Within SevenNet-0 (machine-learned potential), iron-site manganese in CrFeB$_{4}$ (P$\bar{6}$m2, No. 187) (1 of 4 replaced) is found to have a substitutional energy of -0.52 eV.

Within PET-OMat-S (machine-learned potential), TaNb3C2N2 (Pmm2) is found to have a G$_{VRH}$ of 175.3 GPa, an aggregate Young's modulus Y (VRH) of 438.0 GPa and a Voigt-Reuss-Hill Poisson ratio ν$_{VRH}$ of 0.249.

The (001) surface of FeSi-type CrSi (11.4 Å thick layer) was studied in DFT-PBEsol (remark: doubtful), where its WF equals 4.45 eV. In experiments on CrSi (P213), the work function is 3.47 eV (298 K).

Within PBE+D3(BJ), NbWMo$_{2}$S$_{8}$ (Cm, No. 8) is found to have a mean interlayer spacing ⟨d⟩ of 5.869 Å.

Within revPBE, the (10$\bar{1}$0) surface of GeHfO$_{4}$ (P6$_{3}$mc, No. 186) (5.2 Å thick layer) is found to have a surface energy per unit area of 1.06 J/m².

The (100) surface of WOS (Cmmm) (6.9 Å film) was studied in PW91, where its electronic DOS in a window of about ±0.2 eV centered on the Fermi energy equals 0.784 states/eV per atom.

GaAlNP (Pmm2, No. 25) was studied in DFT (LDA) (remark: doubtful), where its electronic DOS in a window of about ±0.4 eV centered on the Fermi energy equals 0.049 states/eV per atom.

Within PBE0@PBE, the (001) surface of YNbO$_{4}$ (P2/c, No. 13) (5.3 Å thick layer) is found to have a calculated band-gap energy of 6.81 eV. Measurements on bulk YNbO4 (C2/c) find a band gap of 4.4 eV (transmittance).

Molybdenum-site bismuth (site 2 of 3) in ordered W$_{0.25}$Mo$_{0.75}$S$_{2}$ (Pmm2, No. 25) (1 of 6 replaced) was studied in PBE+D3(BJ), where its substitutional energy equals 6.31 eV.

Within DFT-PBE, a neutral Si-on-Cu antisite in stannite Cu2HgSiTe4 (I-42m) (32-atom cell) is found to have a calculated energy gap between occupied and unoccupied states of 0.000 eV.

Within DFT-PBEsol, the (11$\bar{2}$0) surface of layered LiMoO$_{2}$ (R$\bar{3}$m, No. 166) (4.1 Å thick layer) is found to have an average nearest-neighbor distance ⟨d$_{NN}$⟩ of 2.002 Å, a film thickness (nucleus to nucleus) of 2.825 Å and a minimum nearest-neighbour distance of 1.977 Å.

A nanosheet of WMo$_{2}$S$_{6}$ (Cm, No. 8) (2 layers thick) was studied in PBE+D3(BJ), where its cleavage energy E$_{cl}$ equals 0.56 J/m².

A nanosheet of FeSe (P4/nmm, No. 129) (3 layers thick) was studied in DFT-r2SCAN (remark: doubtful), where its WF equals 4.50 eV. Experiment gives FeSe (P4/nmm) a work function of 5.05 eV (on the (001) face, by laser photoemission, on a cleaved crystal).

beta-GaS (P63/mmc) was studied in PBE+D3(BJ), where its average electron effective mass equals 0.58 m0.

The (010) surface of YSc$_{2}$N$_{3}$ (Immm, No. 71) (7.0 Å thick layer) was studied in DFT-HSE06, where its calculated minimum direct energy gap equals 1.246 eV.

Within DFT-PBE, hafnium-site indium in ordered Zr$_{0.5}$Hf$_{0.5}$O$_{2}$ (P$\bar{4}$m2, No. 115) (1 of 4 replaced) is found to have a net magnetic moment of the simulation cell (spin only) of 0.959 μ_B and a largest on-site spin moment of 0.084 μ_B.

Within DFT-r2SCAN, the (10$\bar{1}$0) surface of wurtzite MgS (P6$_{3}$mc, No. 186) (13.9 Å thick layer) is found to have a surface energy per unit area of 0.64 J/m².

The (11$\bar{2}$0) surface of Ga$_{2}$BSbAs$_{2}$ (P3m1, No. 156) (9.7 Å thick layer) was studied in DFT-r2SCAN, where its calculated minimum direct energy gap equals 1.080 eV.

Within DFT-r2SCAN, selenium-site bromine (site 1 of 2) in ordered MgS$_{0.5}$Se$_{0.5}$ (P3m1, No. 156) (1 of 8 replaced) (remark: doubtful: it includes the strain energy of another functional's geometry) is found to have a substitutional energy of 2.14 eV.

Within DFT-PBEsol, Fe$_{3}$Sn (Fm$\bar{3}$m, No. 225) is found to have a lattice parameter a of 5.914 Å, a mass density of 9.191 g/cm3, an average nearest-neighbor distance ⟨d$_{NN}$⟩ of 2.561 Å and a minimum nearest-neighbour distance of 2.561 Å.

The (11$\bar{2}$0) surface of GeSi$_{3}$C$_{3}$Sn (P3m1, No. 156) (8.3 Å thick layer) was studied in revPBE, where its calculated band-gap energy equals 0.17 eV.

Within DFT-PBEsol, 2H-BaMnO$_{3}$ (P6$_{3}$/mmc, No. 194) is found to have a largest on-site spin moment of 2.675 μ_B. In experiments on it, the ordered moment is 1.31 μB (for Mn, 1.7 K, neutron powder diffraction).

Within optB88-vdW, ordered Hf$_{0.5}$Ti$_{0.5}$O$_{2}$ (I4$_{1}$md, No. 109) (remark: doubtful: it includes the strain energy of another functional's geometry) is found to have a formation energy per atom of -3.59 eV per atom. As measured, HfTiO4 (orthorhombic alpha-PbO2 type, disordered, Pbcn) has a formation enthalpy of -2034 kJ/mol (powder, 298 K, oxide-melt solution calorimetry with tabulated oxide enthalpies).

ordered PdSi$_{0.5}$Ge$_{0.5}$ (Pmc2$_{1}$, No. 26) was studied in MS2, where its electronic DOS in a window of about ±0.4 eV centered on the Fermi energy equals 0.258 states/eV per atom.